First-principles data

Formula & Symmetry & Case & experiment & Theory & Remark & Highest-frequency Γ mode without LO–TO splitting [cm^-1] \\
\hline
CsCuSnN2 & P-4m2, No. 115 & - & - & PET-MAD-S 1.6 (machine-learned potential) & without LO-TO splitting & 416 \\
YbS & Fm-3m, No. 225 & keeping the YbSe lattice & unstrained YbS (Fm-3m): zone-centre TO phonon 195 cm⁻¹ (300 K) & DFT (PBE) & doubtful; without LO-TO splitting & 132 \\
Ru2Co2NiSi10 & Cm & - & - & MACE-MPA-0 (machine-learned potential) & without LO-TO splitting & 427 \\
orthorhombic NaOH & - & - & - & DFT (PBE) & without LO-TO splitting & 3717 \\
Na2SiBrI5 & I4mm & - & - & MACE-MPA-0 (machine-learned potential) & without LO-TO splitting & 292 \\
Bi2S3 & - & 2D slab, keeping the Bi2Se3 lattice & - & DFT (PBE) & without LO-TO splitting & 236 \\
zinc-blende CdS & F-43m, No. 216 & - & CdS (F-43m): highest zone-centre phonon 246 cm⁻¹ (film, 4.1 nm, 100 K, in situ resonant Raman) & DFT-LDA & without LO-TO splitting & 256 \\
AgCuS & Cmcm, No. 63 & - & - & PBEsol+D3(BJ) & doubtful: it relaxed to a cell whose proportions differ from the given one's by over 8%; without LO-TO splitting & 320 \\